Simulation summary

[WC] linnaeite (tricobalt tetrasulfide), ε_biax = +2% in the (001) plane: atomic volume = 14.1 Å³ per atom [lab value: unstrained Co3S4 (Fd-3m): volume = 14.91 Å³/atom (diffraction)]
[r2SCAN meta-GGA] ordered Sc0.5In0.5N (P3m1, No. 156), ε_biax = +1.5% in the (0001) plane, all other strains zero: total energy per atom referenced to zero strain = 6.621 meV per atom, mean in-plane normal stress in the tension-positive convention = 4.979 GPa
[MACE-MPA-0 (machine-learned potential)] Al2 Hf1 O6 Pb1 (Imm2, No. 44), ε_biax = -2% in the (010) plane: atomic volume = 10.8 Å³ per atom
[optB88-vdW] Ag1 Li1 Mg1 Sn1 (F-43m, No. 216) (remark: without LO-TO splitting): highest phonon wavenumber at q = 0 (without LO–TO splitting) = 308 cm^-1